Calculated properties

With MEAM (force field), we obtain for a (111) slab of MnCo$_3$ (Pm$\bar{3}$m) (7.9 Å film) a surface energy of 1.75 J/m2.
Calculations on $\mathrm{Ga_{Mo}}^{0}$ in MAX-phase Mo$_2$GaC (32-atom cell) with PBEsol yield a mean outward shift of the defect site's first shell of neighbours of -0.041 Å and a largest shift of a host atom of 0.095 Å.
With rSCAN, we obtain for a nanosheet of InAlSTe$_2$ a density of states within about 0.4 eV of the Fermi level of 0.258 states/eV per atom.
With revPBE, we obtain for a (110) slab of Ti$_2$VC$_2$N (I4mm) (4.2 Å film) a work function of 3.21 eV.
Calculations on a nanosheet of WSSe (R3m) (2 layers) with PBE+D3(BJ) yield a cleavage energy of 0.63 J/m2.
Calculations on $\mathrm{Br_{S}}$ in beta-NaS (P6$_3$/mmc) (1 in 16) with r²SCAN yield a calculated widest gap near the Fermi level of 1.596 eV and a calculated gap between filled and empty levels of 0.000 eV.
With LDA, we obtain for a nanosheet of ordered HfPtSe$_{1.5}$S$_{2.5}$ an ionization energy of 5.87 eV.
Calculations on $\mathrm{Si_{N}}$ (next to 3 Al and 1 Ga) in Ga$_4$AlN$_3$P$_2$ (Cm) (1 in 9) with r²SCAN yield a substitution energy of 3.24 eV.
With LDA, we obtain for a nanosheet of ordered SnS$_{0.5}$Se$_{0.5}$ (Amm2) (1 layer) (remark: doubtful) a calculated smallest direct gap of 0.784 eV.
With PBEsol, we obtain for wulfenite (PbMoO4) (I41/a) a calculated band gap of 2.53 eV.
With PBE, we obtain for a (10$\bar{1}$0) slab of NbMn (R$\bar{3}$m) (3.5 Å film) (remark: doubtful) a surface energy of 2.02 J/m2.
Calculations on a neutral O interstitial in HfZrS4 (P-3m1) (36-atom cell, from the pure elements) with SevenNet-0+D3(BJ) (machine-learned potential) yield a defect formation energy of -1.12 eV.
With PBE, we obtain for a (100) slab of YRu$_2$Si$_2$ (I4/mmm) (4.1 Å film) a work function of 4.43 eV.
With r²SCAN, we obtain for a (110) slab of zinc-blende InP (F$\bar{4}$3m) (10.4 Å film) an ionization energy of 5.41 eV. As measured, it has an ionisation energy of 5.69 eV ((110) face, photoelectric threshold).
With LDA, we obtain for a (0001) slab of beta-Si$_3$N$_4$ (7.3 Å film) a calculated band gap of 1.83 eV. Measurements on bulk Si3N4 (amorphous) find a band gap of 5.0 eV (298 K).
With PET-OMat-S (machine-learned potential), we obtain for $\mathrm{V_{Si}}^{0}$ (site 1 of 2) in Si-XII (under -1% of biaxial strain in the (0001) plane, 32-atom cell, from the pure elements) a defect formation energy of 2.06 eV.